Computed values

When Ru3Mo in P6_3/mmc, no. 194 is calculated with DFT-LDA, the lattice constant a is 5.402 Å, the lattice constant c is 4.285 Å, the density is 12.24 g/cm³, the mean distance to the nearest neighbour is 2.649 Å and the shortest distance between two atoms is 2.648 Å.

When Ta2Zr3C5 in C2/m, no. 12 is calculated with DFT (r2SCAN), the lattice constant a is 5.629 Å, the lattice constant b is 3.251 Å and the lattice constant c is 13.46 Å.

When WTiO4 in I-4m2 is calculated with DFT-LDA, the lattice constant a is 3.881 Å, the lattice constant c is 8.437 Å, the density is 7.728 g/cm³, the mean distance to the nearest neighbour is 1.941 Å and the shortest distance between two atoms is 1.941 Å.

We ran DFT (PBEsol) on substitutional Ca on the Sr site in ZrHfSr2O6 in I4/m, no. 87 (substituted fraction x = 1/6) and found that its lattice constant a is 5.704 Å, its lattice constant c is 8.278 Å, its mean distance from the doped site to its 8 nearest neighbours is 2.669 Å and its change in volume per atom is -0.909 %.

When substitutional N on the O site in rutile-type tungsten dioxide (with 6.25% nitrogen) is calculated with DFT (r2SCAN), the lattice constant a is 4.949 Å, the lattice constant c is 2.740 Å, the mean distance from the doped site to its 3 nearest neighbours is 1.942 Å and the change in volume per atom is 0.812 %.

We ran DFT (PBE) on 3C-silicon carbide in F-43m, no. 216 and found that its lattice constant a is 4.379 Å. When it is measured, a = 4.36 Å (3C, 300 K).

When substitutional Ga on the Si site (next to 4 Ge) in SnSi2CGe2 in P3m1, no. 156 (with 25% gallium) is calculated with DFT (r2SCAN), the lattice constant a is 3.775 Å, the lattice constant c is 9.540 Å, the mean distance from the doped site to its 4 nearest neighbours is 2.438 Å and the change in volume per atom is 0.831 %.

When Ga4TeSe2S in P3m1, no. 156 is calculated with PBE+D3(BJ), the lattice constant a is 3.816 Å and the lattice constant c is 15.97 Å.

We ran DFT (r2SCAN) on substitutional S on the N site (next to 4 Ga) in AlGa3N2P2 in Cm, no. 8 (substituted fraction x = 1/8) and found that its lattice constant a is 11.74 Å, its lattice constant b is 3.600 Å, its lattice constant c is 6.129 Å, its mean distance from the doped site to its 4 nearest neighbours is 2.395 Å and its change in volume per atom is 4.015 %.

We ran DFT (r2SCAN) on substitutional Zr on the Nb site (site 4 of 4) in Nb6AsP5 in C2, no. 5 (substituted fraction x = 1/30) and found that its lattice constant a is 4.754 Å, its lattice constant b is 11.57 Å, its lattice constant c is 7.509 Å, its mean distance from the doped site to its 6 nearest neighbours is 2.605 Å and its change in volume per atom is 0.541 %.

We ran DFT (PBE) on substitutional As on the Te site (10-fold site) in K5Te3 in P-1, no. 2 (substituted fraction x = 1/12) and found that its lattice constant a is 6.588 Å, its lattice constant b is 10.35 Å, its lattice constant c is 10.20 Å, its mean distance from the doped site to its 10 nearest neighbours is 3.794 Å and its change in volume per atom is -0.344 %.

When substitutional Ga on the Pt site in PtNa2O3 in Fddd, no. 70 (substituted fraction x = 1/4) is calculated with DFT (PBE), the lattice constant a is 6.470 Å, the lattice constant b is 9.064 Å, the lattice constant c is 18.89 Å, the mean distance from the doped site to its 6 nearest neighbours is 2.074 Å and the change in volume per atom is -0.713 %.

We ran DFT (PBEsol) on In4P2AsSb in Pm, no. 6 and found that its lattice constant a is 7.461 Å, its lattice constant b is 4.304 Å and its lattice constant c is 7.478 Å.

When NiCoSi4 in R-3m, no. 166 is calculated with DFT (PBEsol), the lattice constant a is 3.771 Å, the lattice constant c is 18.49 Å, the density is 5.032 g/cm³, the mean distance to the nearest neighbour is 2.291 Å and the shortest distance between two atoms is 2.276 Å.

We ran DFT (PBEsol) on In2Pd3PCl in R3m, no. 160 and found that its lattice constant a is 5.710 Å and its lattice constant c is 13.82 Å.

When substitutional Ge on the As site (site 1 of 4) in Ga3As2Bi in Cm, no. 8 (with 12.5% germanium) is calculated with DFT (PBE), the lattice constant a is 22.09 Å, the lattice constant b is 4.156 Å, the lattice constant c is 7.414 Å, the mean distance from the doped site to its 4 nearest neighbours is 2.470 Å and the change in volume per atom is -0.048 %.

When substitutional Sb on the Zn site in ZnYNaN2 in I4mm, no. 107 (substituted fraction x = 1/5) is calculated with DFT (PBE), the lattice constant a is 3.559 Å, the lattice constant c is 12.50 Å, the mean distance from the doped site to its 2 nearest neighbours is 2.043 Å and the change in volume per atom is 2.282 %.

When fcc lithium is calculated with DFT (PBEsol), the lattice constant a is 4.311 Å, the density is 0.575 g/cm³, the mean distance to the nearest neighbour is 3.048 Å and the shortest distance between two atoms is 3.048 Å. Measurements on it find a = 4.379 Å (β, fcc, low-temperature form) and a density of 0.5445 g/cm³ (ccp, 78 K).

When TiWZr2Se8 in P2/m, no. 10 is calculated with rev-vdW-DF2, the lattice constant a is 6.124 Å, the lattice constant b is 7.154 Å, the lattice constant c is 6.191 Å, the density is 6.404 g/cm³, the mean distance to the nearest neighbour is 2.592 Å and the β of the conventional cell is 90.08 °.

We ran DFT-LDA on substitutional Ni on the Zr site in cubic barium zirconate (substituted fraction x = 1/7) and found that its lattice constant a is 4.106 Å, its mean distance from the doped site to its 6 nearest neighbours is 1.924 Å and its change in volume per atom is -3.932 %.

We ran DFT-LDA on copper chromium diselenide (CuCrSe2) in R3m, no. 160 and found that its lattice constant a is 3.638 Å, its lattice constant c is 18.57 Å, its density is 6.399 g/cm³, its mean distance to the nearest neighbour is 2.358 Å and its shortest distance between two atoms is 2.286 Å. In the lab, it shows a = 3.677, c = 19.38 Å (X-ray powder diffraction).

When beta-TaNO in P21/c is calculated with DFT (r2SCAN), the lattice constant a is 4.980 Å, the lattice constant b is 5.042 Å and the lattice constant c is 5.196 Å. Experiment gives it a = 4.967, b = 5.035, c = 5.183 Å (baddeleyite (monoclinic), 300 K, powder XRD, on the paper's own axes).

When substitutional Ga on the Zn site in ZnMg3O4 in P2/m, no. 10 (substituted fraction x = 1/4) is calculated with DFT (r2SCAN), the lattice constant a is 5.196 Å, the lattice constant b is 3.002 Å, the lattice constant c is 9.962 Å, the mean distance from the doped site to its 6 nearest neighbours is 2.108 Å and the change in volume per atom is 1.692 %.

When alpha-ytterbium dihydride is calculated with DFT (PBEsol), the lattice constant a is 5.628 Å, the lattice constant b is 3.480 Å and the lattice constant c is 6.555 Å. Experiment gives it a = 5.871, b = 3.561, c = 6.763 Å (diffraction, on the paper's own axes).